Calculations on Cu3Au-type Pt3In (+1.6% biaxial strain in the (111) plane) with r²SCAN+D3(BJ) yield a density of states within about 0.2 eV of the Fermi level of 0.708 states/eV per atom, a mean Fermi velocity of 4.204 10⁵ m/s, an energy relative to the unstrained cell of 8.423 meV/atom and a mean in-plane stress, positive in tension of 5.099 GPa.
With rev-vdW-DF2, we obtain for zirconium selenide (ZrSe2) (space group R-3m) (at 3 GPa) a calculated band gap of 0.0 eV. In experiments on ZrSe2 (phase not stated) at ambient pressure, the band gap is 1.2 eV (single crystal, 298 K, indirect, E perpendicular to c, optical transmission).
With r²SCAN, we obtain for Li2 S1 Se2 Si1 (space group Cc) a highest zone-centre vibration of the computed cell of 550.4 cm⁻¹ and an energy of mixing from Li2SiSe3 and Li2SiS3 in the Cc structure of -2.631 meV/atom.
Calculations on Mg2CdZnO4 (space group P-4m2) (at 8 GPa) with r²SCAN yield a mean lattice thermal conductivity at 300 K of 19.30 W/(m K), a lattice thermal conductivity across the c axis at 300 K of 25.27 W/(m K), a lattice thermal conductivity along the c axis at 300 K of 7.338 W/(m K) and a mean lattice thermal conductivity at 300 K with a single isotope of each element of 20.36 W/(m K).
With r²SCAN, we obtain for ordered InP0.5As0.25Sb0.25 (space group I-42m) a lowest optical phonon at the zone centre (negative if imaginary) of 56.12 cm⁻¹, a mean lattice thermal conductivity at 300 K of 17.00 W/(m K), a lattice thermal conductivity across the c axis at 300 K of 17.60 W/(m K), a lattice thermal conductivity along the c axis at 300 K of 15.81 W/(m K) and a mean lattice thermal conductivity at 300 K with a single isotope of each element of 17.08 W/(m K).
With PBEsol, we obtain for zinc cadmium selenide (ZnCd2Se3) (space group P3m1) (-3% uniaxial strain along [0001]) a calculated smallest direct gap of 0.643 eV. Experimentally, unstrained ZnCd2Se3 (alloy, P63mc) has a band gap of 1.99 eV (295 K, photoluminescence).
Calculations on NbIr2Pt (space group P4/mmm) with AM05 yield a volume of 15 Å³/atom.
With HSE06, we obtain for Sr2Cu2CdO2Se2 (space group I4/mmm) a lowest optical phonon at the zone centre (negative if imaginary) of 37.22 cm⁻¹.
With PBEsol, we obtain for Zr2AuAl3 (space group R-3m) a lowest optical phonon at the zone centre (negative if imaginary) of 93.66 cm⁻¹, a resistivity from phonons at 300 K (in the basal plane) of 52.11 μΩ cm, a resistivity from phonons at 300 K (along c) of 42.48 μΩ cm, an electron-phonon coupling constant λ of 0.254 and an electrons' mean free path at 300 K of 5.063 nm.
Calculations on 1T-CrSe2 with rVV10 yield a lowest optical phonon at the zone centre (negative if imaginary) of 135.9 cm⁻¹.
Calculations on Sr2PtRh3 intermetallic (space group R-3m) with MACE-MPA-0 (machine-learned potential) yield a formation energy of -0.4 eV/atom.
Calculations on titanium germanide (Ti3Ge) (space group Pm-3n) with LDA yield a volume of 15 Å³/atom.
Calculations on AgGa intermetallic (space group P-6m2) with PBEsol yield a volume of 17 Å³/atom. In the lab, AgGa (Pm-3m) shows a volume of 15.94 Å³/atom (diffraction).
Calculations on GdYO2F2 (space group C2/m) with r²SCANh yield a largest spin moment on one atom of 6.939 μB and an energy of mixing from GdOF and YOF in the R-3m structure of 2.115 meV/atom.
Calculations on Ca1 Mn1 O6 Si2 (space group R-3) (-3% uniaxial strain along [11-20]) with PBEsol+U yield a largest spin moment on one atom of 4.638 μB.
With HSE06, we obtain for lutetium iridium silicide (LuIrSi3) (space group I4mm) a lowest optical phonon at the zone centre (negative if imaginary) of 86.13 cm⁻¹.
With HSE06, we obtain for barium strontium germanide (BaSrGe) (space group F-43m) a volume of 41 Å³/atom.
Calculations on Cu1 Hg2 S4 Sb1 (space group I-42m) with r²SCAN yield a hole mass (harmonic mean over directions) of 0.869 m_e.
Calculations on ZrHf2Ru3 intermetallic (space group P4/mmm) with PET-MAD-S 1.6 (machine-learned potential) yield a lowest optical phonon at the zone centre (negative if imaginary) of 65.55 cm⁻¹.
With SCAN, we obtain for ordered Ba0.5Sr0.25Ca0.25Se (space group Cmmm) (remark: doubtful: it includes the strain energy of another functional's geometry) an energy of mixing from Ba3CaSe4 and Sr3CaSe4 in the Cmmm structure of 37.73 meV/atom.
Calculations on ordered Mg0.5Zn0.5Se (space group R3m) (at 3 GPa) with PBEsol yield a lowest optical phonon at the zone centre (negative if imaginary) of 45.21 cm⁻¹, a mean lattice thermal conductivity at 300 K of 9.731 W/(m K), a lattice thermal conductivity across the c axis at 300 K of 10.21 W/(m K), a lattice thermal conductivity along the c axis at 300 K of 8.773 W/(m K) and a mean lattice thermal conductivity at 300 K with a single isotope of each element of 10.13 W/(m K).
Calculations on calcium strontium bromide (Ca2SrBr6) (space group P-62m) with r²SCAN yield a density of 4.184 g/cm³, a mean distance to the nearest neighbour of 3.058 Å, a lattice constant a of 7.912 Å, a lattice constant c of 4.737 Å and a mean distance from the Ca site to its 9 nearest neighbours of 3.229 Å.
Calculations on cubic TiC (-1.5% uniaxial strain along [001]) with LDA yield a volume of 10 Å³/atom. In experiments on unstrained TiC (Fm-3m), the volume is 10.13 Å³/atom (diffraction).
Calculations on C2 Mg4 Sb1 Sn1 (space group P-6m2) with BEEF-vdW yield a volume of 19 Å³/atom.
With HSE06, we obtain for Ba2Ga4Te5Se3 (space group Pm) a calculated band gap of 1.8 eV.
Calculations on kesterite Ag2ZnGeS4 with r²SCAN yield a volume of 21 Å³/atom.
Calculations on BaBi intermetallic (space group P-6m2) with HSE06 (remark: doubtful: so small a gap may close between the k-points) yield a calculated band gap of 0.0 eV.
Calculations on Ag1 Au2 Mg2 Zn1 Zr2 (space group P-4m2) with r²SCAN+SOC yield a formation energy of -0.5 eV/atom.
Calculations on CsCl-type LuPd (space group Pm-3m) with PET-OMAD-S (machine-learned potential) (remark: without LO-TO splitting) yield a highest zone-center phonon of 107 cm-1.
Calculations on Ga2Br4ICl (space group Cm) with MACE-MPA-0+D3(BJ) (machine-learned potential) yield a shear modulus (Hill average) of 9.50 GPa, a Young's modulus (Hill average) of 24.13 GPa and a Poisson's ratio (Hill average) of 0.271.
With LDA, we obtain for Hf1 Pt1 S1 Se3 (space group Pm) (remark: doubtful: the gap is so narrow that the bands may be inverted) an electron effective mass of 0.29 m_e.
Calculations on As1 F4 (space group P1) (at 1.5 GPa) with MACE-MPA-0+D3(BJ) (machine-learned potential) yield a lowest optical phonon at the zone centre (negative if imaginary) of 57.35 cm⁻¹.